At the PBEsol+D3 level, MgHgTeSe (No. 25) shows a highest phonon frequency at q = 0 for the cell used in the calculation of 303.2 cm-1 and a mixing enthalpy with respect to P-4m2 MgHgTe<sub>2</sub> and P-4m2 MgHgSe<sub>2</sub> of 10.89 meV/atom.

According to GLLB-SC, Rb3OBr (Pm-3m) has a theoretical VBM–CBM gap of 3.6 eV.

At the r²SCAN level, TiNbNi (No. 46) shows a total EPC strength λ of 0.643 and a mean free path of electrons at room temperature of 1.878 nm.

According to r²SCAN, YHfZn<sub>4</sub> (No. 123) has a volumetric mass density of 8.288 g/cc, an avg. NN distance r<sub>NN</sub> of 2.756 Å, an a-axis lattice constant of 3.091 Å, a cell parameter along the c axis of 11.09 Å and an average distance from the Zn site to its first coordination shell of 2.857 Å.

According to r²SCAN, SrAuAs (No. 187) has a volume of 25 Å^3/atom.

According to r²SCAN, Li<sub>2</sub>TlI<sub>3</sub> (No. 115) (P = 2 GPa) (remark: without LO-TO splitting) has a highest optical phonon frequency at Γ of 392 cm-1.

According to HSE06, Ba<sub>2</sub>Ni<sub>3</sub> (No. 164) has a N(E) within ~0.4 eV of E<sub>F</sub> of 0.629 states/eV per atom.

According to HSE06, MgPt<sub>2</sub>Si<sub>2</sub> (No. 12) (remark: without LO-TO splitting) has a highest optical phonon frequency at Γ of 434 cm-1.

At the HSE06 level, kesterite CZGS (+1% equibiaxial strain in (100)) shows a cell parameter along the c axis of 10.67 Å, a volumetric mass density of 4.277 g/cc, an avg. NN distance r<sub>NN</sub> of 2.280 Å, a smallest first-neighbour distance of sulfur of 2.245 Å, a maximum first-shell S–neighbour separation r<sub>max</sub> of 2.350 Å and an ε<sub>⊥</sub> (normal to the (100) plane) of -1.167 %. In the lab, unstrained Cu2ZnGeS4 (I-4) shows a = 5.342, c = 10.51 Å (X-ray diffraction). In the lab, unstrained Cu2ZnGeS4 (orthorhombic wurtz-stannite, Pmn21) shows a density of 4.37 g/cm³ (observed).

At the r²SCAN+rVV10 level, MnPtNi<sub>4</sub> (No. 10) shows a magnetization M of 1.2 μB/atom.

According to HSE06, Cs<sub>3</sub>KAu<sub>2</sub>Bi<sub>2</sub> (No. 6) has a heat of formation of -0.5 eV per atom.

At the HSE06 level, SrCaYAgSe<sub>4</sub> (No. 10) shows a highest phonon frequency at q = 0 for the cell used in the calculation of 228.6 cm-1 and a mixing enthalpy with respect to P2/m Ca<sub>2</sub>YAgSe<sub>4</sub> and P2/m Sr<sub>2</sub>YAgSe<sub>4</sub> of -12.50 meV/atom.

According to r²SCAN, Ca<sub>4</sub>ZnAg (No. 97) has a N(E) within ~0.4 eV of E<sub>F</sub> of 0.759 states/eV per atom and a highest phonon frequency at q = 0 for the cell used in the calculation of 178.6 cm-1.

According to r²SCAN, NbAu<sub>2</sub> (No. 191) (P = 8 GPa) has an a-axis lattice constant of 4.603 Å, a cell parameter along the c axis of 2.711 Å, a volumetric mass density of 16.25 g/cc, an avg. NN distance r<sub>NN</sub> of 2.675 Å, a smallest first-neighbour distance of niobium of 2.711 Å and a maximum first-shell Nb–neighbour separation r<sub>max</sub> of 2.983 Å. Experimentally, NbAu2 (P6/mmm) at ambient pressure has a = 4.61, c = 2.72 Å (diffraction).

At the r²SCAN level, Zn<sub>2</sub>Ge (No. 225) shows a lowest zone-center optical phonon frequency (negative if imaginary) of 128.9 cm-1.

According to PET-MAD-S 1.6 (machine-learned potential), CsRbGe2F6 (Pm) (remark: without LO-TO splitting) has a highest optical phonon frequency at Γ of 562 cm-1.